Q: What does DFT (PBE) give for W2HfSnS8 (tungsten hafnium tin sulfide) in #12?
A: The DOS within ~0.4 eV of EF is 0.407 states/eV per atom.

Q: What does DFT (PBEsol) give for TiNbN2 (titanium niobium nitride) in #150?
A: The DOS within ~0.4 eV of EF is 0.406 states/eV per atom.

Q: What does DFT (PBEsol) give for PdNi7Ge4Si4 in #6 (+2.25% (001) biaxial strain)?
A: The DOS within ~0.4 eV of EF is 0.352 states/eV per atom.

Measurements on unstrained ScFe6Ge6 (P6/mmm) find an ordered moment of 1.52 μB (for Fe, 2 K, powder neutron diffraction).
Task: estimate the DFT (PBE) result for ScFe6Ge6 (scandium iron germanide) in #191 (sheared by +0.75% between the [1-100] and [11-20] axes).
Answer: DOS within ~0.4 eV of EF 0.792 states/eV per atom, spin polarisation near the Fermi level -21.69 %, largest single-site spin moment (m_max) 1.897 μ_B, E_strain 0.186 meV atom⁻¹ and shearing stress 0.562 GPa

Task: estimate the DFT (PBEsol) result for the Ti-Ni compound Ti3Ni4 in #148.
Answer: DOS within ~0.4 eV of EF 0.895 states/eV per atom

Q: What does DFT (PBEsol) give for WMo3Ru12 in Pmm2?
A: The DOS within ~0.4 eV of EF is 0.956 states/eV per atom.

Q: What does DFT (PBEsol) give for HfTi4V2N7 (hafnium titanium vanadium nitride) in #160?
A: The DOS within ~0.4 eV of EF is 0.499 states/eV per atom.

Experiment gives PdFe (P4/mmm) an ordered moment of 3.01 μB (for Fe, extrapolated from room temperature to 0 K, by neutron diffraction).
Task: estimate the DFT (PBE) result for L10 PdFe in #123 (FM state).
Answer: DOS within ~0.4 eV of EF 0.714 states/eV per atom, spin polarisation near the Fermi level -58.36 % and largest single-site spin moment (m_max) 2.925 μ_B

Q: What does DFT (PBEsol) give for W2TaN3 (tungsten tantalum nitride) in #71?
A: The DOS within ~0.4 eV of EF is 0.467 states/eV per atom.

Task: estimate the r2SCAN+rVV10 result for TaSi5Ge6 in #115 (at a pressure of 6 GPa).
Answer: DOS within ~0.4 eV of EF 0.282 states/eV per atom

Task: estimate the optB88-vdW result for HfZr2Ti3N6 (hafnium zirconium titanium nitride) in #8 ((001) biaxial strain, ε∥ = +3%, ε⊥ = 0).
Answer: DOS within ~0.4 eV of EF 0.420 states/eV per atom

Q: What does WC give for the Zn-Ga-Al compound Zn4Ga7Al in #38 (in the Au4Ga7Al lattice)?
A: The DOS within ~0.4 eV of EF is 0.345 states/eV per atom.

Q: What does rVV10 give for TiCoSi in Pnma (remark: doubtful: the average over energy may be far from the value at the Fermi level itself, and can even change the other way)?
A: The DOS within ~0.4 eV of EF is 0.805 states/eV per atom.

Q: What does LAK give for the Au-Ag-In compound AuAg12In3 in #47?
A: The DOS within ~0.4 eV of EF is 0.276 states/eV per atom.

Task: estimate the DFT (PBEsol) result for Ti3VO8 in C222 (-3% uniaxial strain along [100]) (remark: doubtful).
Answer: DOS within ~0.4 eV of EF 0.279 states/eV per atom and spin polarisation near the Fermi level 86.67 %

Task: estimate the DFT (PBEsol) result for AgS (silver sulfide) in #15.
Answer: DOS within ~0.4 eV of EF 0.377 states/eV per atom